Calculated properties

r²SCAN+rVV10 predicts that rhombohedral C60 polymer (C) has an elastic constant C11 of 267 GPa, an elastic constant C12 of 8.7 GPa, an elastic constant C13 of 17.7 GPa, an elastic constant C33 of 42.4 GPa, an elastic constant C44 of 8.2 GPa and an elastic constant C14 of 1.7 GPa. In the lab, CoO2 (Cm) shows a volume of 10.12 Å³/atom (diffraction). r²SCAN+U predicts that CoO2 (space group Pnma, No. 62) has an atomic volume of 9.6 A^3/atom. r²SCAN predicts that MnCe2Li3Se6 (space group C2/m, No. 12) has a shortest Li–Se bond length of 2.78 Å, a shortest Mn–Se bond length of 2.78 Å and a shortest Ce–Se bond length of 2.89 Å. r²SCAN predicts that GaMoRu2 (space group P4/mmm, No. 123) has a CIELAB lightness L* of 80, an a* (CIELAB colour) of -1, a CIELAB b* (+ yellow, − blue) of 2 and a chroma (C*ab) of 3. r²SCAN gives Sc2HfZr (space group R3m) a Sc 3d PDOS at EF (states/eV/Sc atom) of 0.94, a Hf 5d PDOS at EF (states/eV/Hf atom) of 1.12 and a Zr 4d PDOS at EF (states/eV/Zr atom) of 1.13. r²SCAN gives HgCa2F6 (space group Immm, No. 71) a calculated bandgap energy of 3.68 eV. r²SCAN+U+rVV10 predicts that TiH2Cl3 (space group P6_3/mmc, No. 194) has a Ti 3d PDOS per atom integrated over occupied states of 2.5, a H 1s PDOS per atom integrated over occupied states of 1.0, a DOS-weighted average of E − E_VBM over occupied H 1s states of -4.59 eV, a Cl 3p PDOS per atom integrated over occupied states of 5.4 and a DOS-weighted average of E − E_VBM over occupied Cl 3p states of -3.32 eV. r²SCAN predicts that Rh5Zr (space group Cmmm, No. 65) has a shortest Rh–Rh distance of 2.66 Å and a shortest Zr–Rh bond length of 2.74 Å. r²SCAN gives U2ErO2S3 (space group I4/mmm, No. 139) a principal EFG component Vzz at the O site of 0.95 ×10²¹ V/m², an O-site field-gradient asymmetry parameter of 0.21, a magnitude of the O quadrupole coupling constant of 0.586 MHz and a highest NQR transition frequency for O of 0.174 MHz. r²SCAN+rVV10 gives Pd2KTe3 (space group R-3m, No. 166) a ⟨q_Bader⟩(K) of 0.81 e, a ⟨q_Bader⟩(Pd) of -0.21 e and a ⟨q_Bader⟩(Te) of -0.13 e. r²SCAN+rVV10 gives HfCsCl14 (space group P1, No. 1) a mean Bader atomic volume of cesium of 36.3 Å^3, a mean Bader atomic volume of hafnium of 11.6 Å^3 and a mean Bader atomic volume of chlorine of 29.7 Å^3. r²SCAN gives WV2Si6 (space group C222, No. 21) a mean Bader atomic volume of vanadium of 9.6 Å^3, a mean Bader atomic volume of tungsten of 15.2 Å^3 and a mean Bader atomic volume of silicon of 13.5 Å^3.